[DFT-PBE] Hg5Se2Te3 (1 0 0) (C2), film thickness 5.1 Å: shortest distance between two atoms = 2.479 Å
[PET-OMAD-S (machine-learned potential)] MgZnSe2 (magnesium zinc selenide) (P3m1): elastic constant C44 = 14.37 GPa, Poisson's ratio (Hill average) = 0.350, longitudinal speed of sound in a polycrystal = 4.259 km/s, transverse speed of sound in a polycrystal = 2.047 km/s, elastic Debye temperature = 236.8 K
[DFT-PBEsol] HfTiSiGe (0 1 0) (Pm), film thickness 5.5 Å (remark: doubtful): density of states within about 0.2 eV of the Fermi level = 0.425 states/eV per atom
[HSE06@PBE] Zn3CdCl8 (zinc cadmium chloride) (R-3m), freestanding sheet, 1-layer: theoretical band gap = 5.74 eV
[DFT (LDA)] SiGe7 (R3): volume = 20.4 Å³ per atom
[DFT-PBE] PtSn4 (Ccce), (001) surface, 6.4 Å film: work function = 4.01 eV [observed: PtSn4 (orthorhombic PtSn4, Ccce): work function = 4.7 eV (film, (010) face, photoemission secondary electron cut-off)]
[DFT-PBEsol] HfVTi2Si8 (hafnium vanadium titanium silicide) (Cm): formation energy = -0.58 eV per atom
[r2SCAN+D3(BJ)] Cd3Zn2S5 (cadmium zinc sulfide) (Cm), (0 1 0) surface plane, film thickness 6.0 Å: electron affinity = 3.84 eV
[DFT-PBEsol] tetragonal thallium indium ditelluride (I4/mcm): volume = 31.5 Å³ per atom [observed: volume = 32.38 Å³/atom (diffraction)]
[DFT-PBEsol] TiCo (Pm-3m), (110) surface, 8.3 Å film (remark: doubtful): density of states within about 0.2 eV of the Fermi level = 0.858 states/eV per atom, spin polarisation near the Fermi level = 4.24 %, largest spin moment on one atom = 0.246 μB
[DFT-PBEsol] cupric oxide (1 0 1) (P42/mmc), film thickness 10.3 Å: work function = 5.51 eV [observed: CuO (C2/c): work function = 5.34 eV (photoemission)]
[DFT-PBEsol] barium tellurate (I41/a): static dielectric constant = 11.2
[DFT-PBEsol] intermetallic FeCo2Ni2 (1 0 0) (C2/m), film thickness 3.5 Å: surface energy = 2.87 J/m²
[DFT-PBE] VTaNbC3 (vanadium tantalum niobium carbide) (Imm2): density of states within about 0.2 eV of the Fermi level = 0.455 states/eV per atom
[DFT-PBEsol] In2GaN3 (indium gallium nitride) (Cm), Pb(Ga) center (site 2 of 2), 16.7% Pb substitution: lattice constant a = 12.72 Å, lattice constant b = 3.446 Å, lattice constant c = 8.179 Å, mean distance from the doped site to its 4 nearest neighbours = 2.233 Å, change in volume per atom = 2.952 %
[DFT-PBE] B2 GaCo (1 1 0) (Pm-3m), film thickness 16.3 Å: work function = 4.81 eV
[rev-vdW-DF2] Ta2NbN3 (P-6) (remark: doubtful): density of states within about 0.4 eV of the Fermi level = 0.123 states/eV per atom
[DFT-PBEsol] SnGeO4 (Cmmm): volume = 10.8 Å³ per atom
[DFT-PBEsol] B33 ZrNi (Cmcm), (010) surface, 4.9 Å film: work function = 3.54 eV
[DFT-r2SCAN] rocksalt sodium iodide (1 1 0), film thickness 4.5 Å: surface energy = 0.20 J/m²
[PET-OMat-S (machine-learned potential)] HfVO4 (hafnium vanadium oxide) (Cmmm), (1 0 0) surface plane, film thickness 6.5 Å: surface energy = 0.55 J/m²
[HSE06@PBE] calcium sulfate (1 1 0) (F-43m), film thickness 12.0 Å: theoretical smallest direct gap = 6.552 eV
[DFT-PBEsol] InGaB2N4 (I-4): volume = 8.9 Å³ per atom
[PET-OMat-S (machine-learned potential)] In3P2Sb (P3m1), Te(Sb) center, on 1 of 4 sublattice sites: substitution energy = -0.51 eV
[optB88-vdW] Nb2WMoS8 (niobium tungsten molybdenum sulfide) (P3m1), Ta(Nb) center (site 1 of 2), 25% Ta substitution (remark: doubtful): density of states within about 0.4 eV of the Fermi level = 0.347 states/eV per atom
[DFT-r2SCAN] Ti3Ni3Cd2Si (Amm2): volume = 14.7 Å³ per atom
[DFT-PBEsol] Sc2CO (R-3m), neutral V(C) center, 28-atom supercell, referenced to the pure elements: formation energy = 0.81 eV
[DFT-PBEsol] Ga3Al2NP4 (Cm), neutral N(Al) center (next to 4 P), 30 atoms/cell: mean outward shift of the defect site's first shell of neighbours = -0.257 Å, largest shift of a host atom = 0.365 Å
[SCAN] Sc4InN5 (scandium indium nitride) (R-3m), neutral V(N) center (site 1 of 3), 30-atom supercell, referenced to the pure elements (remark: doubtful: it includes the strain energy of another functional's geometry): formation energy = 2.52 eV
[MACE-MPA-0 (machine-learned potential)] Ti12Al3InN4 (Im-3m) (remark: doubtful: the cell and its end members may not have kept one structure): energy of mixing from Ti3AlN and Ti3InN in the Pm-3m structure = 1.760 meV/atom
[DFT-r2SCAN] intermetallic Cu3Sn (0001) (P63/mmc), film thickness 4.3 Å: surface energy = 1.04 J/m²
[DFT (LDA)] ScAu2In, (110) film, about 7 Å thick (remark: doubtful): density of states within about 0.2 eV of the Fermi level = 0.652 states/eV per atom